Simulation summary

LDA run on nordenskiöldine (CaB2SnO6) finished: hole effective mass (harmonic mean over directions) = 2.586 m0
r2SCAN run on CdLi2GeSe4 [I-42m, tetragonal] finished: mean atomic volume = 24.5 Å³/atom
CHGNet 0.3.0 (machine-learned potential) run on Nb2InC MAX phase [P63/mmc], +1.5% biaxial strain in the (11-20) plane, other dimensions held finished: strain energy per atom = 5.208 meV per atom, half-trace of the in-plane stress tensor (compression negative) = 3.081 GPa
PBEsol run on TaRuBa2O6 [P4/mmm, tetragonal], +3.6% biaxial strain in the (001) plane finished: mean atomic volume = 14.0 Å³/atom
rVV10 run on Mo3WTe8 [P-6m2, hexagonal], +3% uniaxial strain along [1-100] finished: cell length a = 3.674 angstrom, lattice parameter c = 28.27 angstrom, theoretical density = 7.639 g cm⁻³, average nearest-neighbor distance ⟨d_NN⟩ = 2.767 angstrom, minimum distance from Te to its nearest neighbors = 2.766 angstrom, d_max from Te to its first coordination shell = 2.792 angstrom
PBEsol run on Zn3MgO4 [Pmm2, orthorhombic], -2% biaxial strain in the (001) plane finished: computed energy band gap = 1.11 eV; vs measured: Mg0.25Zn0.75O (alloy, wurtzite, P63mc): band gap 3.8 eV (film, 300 K, optical absorption)
PBEsol run on NiAs-type SnCu [P6_3/mmc, hexagonal] finished: θ_D from the mean sound velocity = 278.0 K
LDA run on titanium orthosilicate [Cmmm, orthorhombic] finished: bulk modulus K = 275 GPa
PW91 run on InGa2PAs2 [I-4m2, tetragonal] (remark: doubtful: it includes the strain energy of another functional's geometry) finished: formation enthalpy = -0.30 eV/atom
PET-OMat-S (machine-learned potential) run on lanthanum hexaboride [Pm-3m, cubic] finished: mean atomic volume = 10.2 Å³/atom; vs measured: volume 10.26 Å³/atom (diffraction)
r2SCAN run on cubic perovskite NbSrO3, on the lattice of BaNbO3 finished: electronic DOS in a window of about ±0.2 eV centered on the Fermi energy = 0.258 states/eV per atom, Hill-averaged shear modulus G_H = 79.72 GPa, Hill Young's modulus E_H = 204.2 GPa, elastic stiffness c11 = 300.1 GPa, elastic stiffness c12 = 82.80 GPa, elastic stiffness c44 = 64.68 GPa
vdW-DF run on Au5PdSn6 [P-3m1] finished: mean atomic volume = 25.4 Å³/atom
PBEsol run on AlGaSc2O6 [Cm, monoclinic] finished: minimum distance from Al to its nearest neighbors = 1.906 angstrom, d_max from Al to its first coordination shell = 2.008 angstrom
r2SCAN run on Ta3VO8 [P2/m], +2% biaxial strain in the (001) plane (remark: doubtful: the cell isn't fully relaxed) finished: computed energy band gap = 0.00 eV
SevenNet-l3i5 (machine-learned potential) run on cubic Laves phase Pt2Na finished: mean atomic volume = 18.2 Å³/atom; vs measured: volume 17.45 Å³/atom (diffraction)
PBEsol run on Cu2O [Pn-3m], +2.4% biaxial strain in the (110) plane, other dimensions held finished: computed energy band gap = 0.42 eV; vs measured: unstrained Cu2O (cuprite, Pn-3m): band gap 2.17 eV (single crystal, 1.2 K, optical absorption)
PBE run on MoMnO4 [Cmmm] finished: magnetization M = 0.51 μ_B/atom
PBEsol run on InGaN2 [P3m1] finished: theoretical density = 6.586 g cm⁻³, average nearest-neighbor distance ⟨d_NN⟩ = 1.993 angstrom, cell length a = 3.354 angstrom, lattice parameter c = 5.500 angstrom, ⟨d_NN⟩ (N site, 4-fold coordination) = 2.059 angstrom
PBE run on Ga3InO6 [R3, rhombohedral] (remark: without LO-TO splitting) finished: top zone-centre optical mode = 626 cm-1
WC run on LiNa5S6 [Amm2, orthorhombic] finished: effective mass of electrons = 0.37 m0
PBE run on Pt3FeMn2 [Cmmm, orthorhombic] finished: electronic DOS in a window of about ±0.2 eV centered on the Fermi energy = 1.104 states/eV per atom, degree of spin polarisation around E_F = 16.24 %, highest spin moment of any atom = 3.090 μ_B
PBEsol run on In2PSb [P-4m2, tetragonal] finished: computed energy band gap = 0.00 eV
PBE run on zinc-blende InAs [F-43m], +3% biaxial strain in the (110) plane finished: strain energy per atom = 14.66 meV per atom, half-trace of the in-plane stress tensor (compression negative) = 2.767 GPa
LDA run on Bi2Sb2SeTe5 [Cm] finished: formation enthalpy = -0.17 eV/atom
LDA run on silver gallium sulfide [P-6m2, hexagonal] finished: electronic DOS in a window of about ±0.2 eV centered on the Fermi energy = 0.378 states/eV per atom
PBEsol run on BiLa2Sb3 [Aem2, orthorhombic], -1% biaxial strain in the (001) plane finished: cell length a = 17.80 angstrom, b lattice parameter = 6.319 angstrom, lattice parameter c = 6.305 angstrom, theoretical density = 7.982 g cm⁻³, average nearest-neighbor distance ⟨d_NN⟩ = 3.107 angstrom, minimum distance from La to its nearest neighbors = 3.226 angstrom
PBEsol run on Zn3HgS2Se2 [Pmm2, orthorhombic] finished: mean atomic volume = 22.2 Å³/atom
HSE03 run on marcasite-type osmium diphosphide, +1.6% uniaxial strain along [010], other dimensions held finished: computed energy band gap = 1.28 eV; vs measured: unstrained OsP2 (Pnnm): optical gap 1.2 eV (ceramic, 298 K, diffuse reflectance)
PBE run on Cs2HfPAs [Immm] finished: mean atomic volume = 41.0 Å³/atom
PBE+D3(BJ) run on Sb2Te3 [R-3m], at 4.5 GPa finished: mean atomic volume = 28.9 Å³/atom; vs measured: Sb2Te3 (R-3m) at ambient pressure: volume 31.97 Å³/atom (302 K, diffraction)
SevenNet-0 (machine-learned potential) run on Pb2SnSeTe2 [P-3m1, trigonal], +2.4% uniaxial strain along [11-20] finished: mean atomic volume = 33.0 Å³/atom
PBEsol run on Zn3BeS4 [R3m, rhombohedral] finished: effective mass of electrons = 0.20 m0